First-principles data

r2SCAN+rVV10 predicts that LiZr5Te10 (P-1) has a formation energy from the elements of -1.09 eV/atom.
DFT-r2SCAN predicts that Ce7Ti4O6Se12 (Cm) has a formation energy from the elements of -2.47 eV/atom.
a hydrogen-like model (on r2SCAN+rVV10's band mass) predicts that interstitial Cd in MgIn2SnAs4 (I-42m) (remark: a hydrogen-like estimate) has a defect donor level below the conduction band edge of 0.01 eV and a depth ΔE of the deepest defect level from the closer of E_c and E_v of 0.02 eV.
DFT-HSE06 predicts that Zn3CoFe8O16 (P-4m2) has a volume per atom of 10.7 Å³ per atom.
the study of a defect (r2SCAN+rVV10, along one configuration coordinate) predicts that vanadium at the tungsten position in ordered W0.75Mo0.25Se2 (P-6m2) has a FWHM of the defect emission band at 300 K of 0.05 eV.
DFT-r2SCAN predicts that CeNi2Al5 (Immm) has a rigidity modulus of 68 GPa and a modulus of elasticity of 165 GPa.
DFT-r2SCAN gives the (100) surface of Y5Pd2Te2 (Cmce) (remark: on (100), C next to Y, H to Pd and Y) a final-state energy for CH4 dissociation onto adjacent sites (r2SCAN) of -0.72 eV.
G0W0@r2SCAN (with r2SCAN's spin-orbit coupling added) predicts that Li2Y2B2TeO10 (P2_1/c) has a theoretical min. direct gap (G0W0, incl. SOC) of 6.45 eV and a theoretical energy difference between the lowest direct and fundamental quasiparticle gaps (G₀W₀ including spin–orbit coupling) of 0.07 eV.
DFT-r2SCAN gives Sr23MgNb4O32 (Cm) a formation energy from the elements of -2.93 eV/atom.
r2SCAN+rVV10 predicts that Cs2HgSnTe4(100) surface (I-42m) has a specific surface energy of 0.28 J/m^2.
r2SCAN+rVV10 gives CoIn7As8S32 (I-4) a volume per atom of 24.9 Å³ per atom.
DFT-r2SCAN predicts that LaTaN3 (Cm) has a formation energy from the elements of -1.38 eV/atom.
RPBE predicts that the (101) surface of ZrGe (Pnma) (slab: large) has a DFT-RPBE adsorption energy E_ads of H of -0.816 eV.
DFT-r2SCAN predicts that LiMg6Ga (Amm2) has a rigidity modulus of 23 GPa and a modulus of elasticity of 57 GPa.
DFT-PBEsol gives V2InC (P6_3/mmc) a ρ_calc of 7.32 g/cc, an energy relative to the most stable decomposition products of -24 meV atom⁻¹ and a density of states at the Fermi energy of 0.60 per eV per atom.
r2SCAN+rVV10 predicts that Mn7InN2 (P4/mmm) has a formation energy from the elements of -0.36 eV/atom.
r2SCANh predicts that SnNb2(CP3O12)(PO4)3 (R3) has a volume per atom of 13.2 Å³ per atom.
r2SCAN+rVV10 predicts that D8m W5Si3(112) surface has a specific surface energy of 2.78 J/m^2.
DFT-HSE06 predicts that Zr5Ti7O24 (Pc) has a theoretical E_g of 4.84 eV.
DFT-r2SCAN predicts that ZrRuSb (F-43m) has a bulk modulus of 148 GPa.
r2SCAN+rVV10 gives ordered Hg0.5Cd0.5Te0.5Se0.5 (R3m) a volume per atom of 31.6 Å³ per atom.
r2SCAN+D4 gives BiSbTe3 (R3m) a formation energy from the elements of -0.20 eV/atom.
DFT-r2SCAN gives Ca5Ta4O15(01-12) surface (P-3c1) (remark: perhaps lowered by a distortion) a specific surface energy of 1.02 J/m^2.
DFT-r2SCAN gives AuZnAl(211) surface (F-43m) (remark: perhaps lowered by a distortion) a specific surface energy of 0.97 J/m^2.
Experiment gives InSb (F-43m) a band gap of 0.18 eV (sphalerite, at Γ) and a band gap of 0.17 eV (ZnS type, 298 K). QSGW with the vertex predicts that zinc-blende InSb (F-43m) has a fundamental gap from vertex-corrected quasiparticle self-consistent GW of 0.30 eV and a lowest direct QP bandgap (QSGW incl. vertex correction) of 0.30 eV.
r2SCAN+U gives the (121) face of neodymium orthoferrite (NdFeO3) (on: cation) (remark: with the H2O split) an adsorption energy of H2O at a cation site of -1.63 eV and an E_ads(CO) − E_ads(H2O) on a metal or metalloid ion of 1.26 eV.
DFT-r2SCAN predicts that clinopyroxene CaMnGe2O6 has a formation energy from the elements of -2.23 eV/atom.
When Ta2S (Pbcm) is measured, the volume is 17.35 Å³/atom (diffraction). optB86b-vdW predicts that Ta2S (P4/nmm) has a volume per atom of 16.8 Å³ per atom.
r2SCAN+rVV10 gives the (001) surface of Ca3TeO6 (P21/c) (remark: from the mean of two faces 1.0 eV apart; about 1.6 eV less on a face of like energy) an electron affinity (semilocal DFT) of 1.18 eV and a semilocal ionization energy of 5.82 eV.
DFT-r2SCAN gives LiNiPt2O6 (C2/m) (remark: the magnetic order is undecided) a net magnetization of 0.00 μ_B/atom.
r2SCAN+rVV10 predicts that Sr5Bi2Te2S6 (P-3m1) has an energy per unit area required to peel a layer from the bulk of 18.0 meV/Å^2, a monolayer ionization potential of 5.906 eV, an areal magnetization of an isolated monolayer of 0 μB per nm², a theoretical minimum vertical gap of the isolated monolayer minus its band gap of 0.24 eV and a theoretical band gap shift of the free-standing single layer relative to the bulk of 0.50 eV.
DFT-r2SCAN predicts that AcIr2 (Fd-3m) has a formation energy from the elements of -0.62 eV/atom.